DFT results

DFT-PBEsol run on ThCl4 (I41/amd), compare: structure finished: volume V from the PBE functional revised for solids (PBEsol) = 26.74 Å³/atom, PBEsol formation energy = -2.240 eV per atom [experiment: volume = 26.88 Å³/atom (diffraction), formation enthalpy = -1186.6 kJ/mol (298.15 K)]
DFT-PBEsol run on Pb₄NaRb₃O₆ (R3), compare: mixture finished: volume V from the PBE functional revised for solids (PBEsol) = 22.23 Å³/atom, PBEsol formation energy = -1.228 eV per atom
DFT-PBEsol run on InZrSc₂ (P4/mmm), compare: mixture finished: volume V from the PBE functional revised for solids (PBEsol) = 21.73 Å³/atom, PBEsol formation energy = -0.295 eV per atom, largest atomic magnetic moment calculated with the PBEsol functional = 0.00 μB
DFT-PBEsol run on Heusler InAg₂La, compare: mixture finished: volume V from the PBE functional revised for solids (PBEsol) = 22.45 Å³/atom, PBEsol formation energy = -0.375 eV per atom [experiment: volume = 22.90 Å³/atom (diffraction)]
DFT-PBEsol run on Th₃C₂As (P3̄m1), compare: mixture finished: volume V from the PBE functional revised for solids (PBEsol) = 21.16 Å³/atom, PBEsol formation energy = -0.642 eV per atom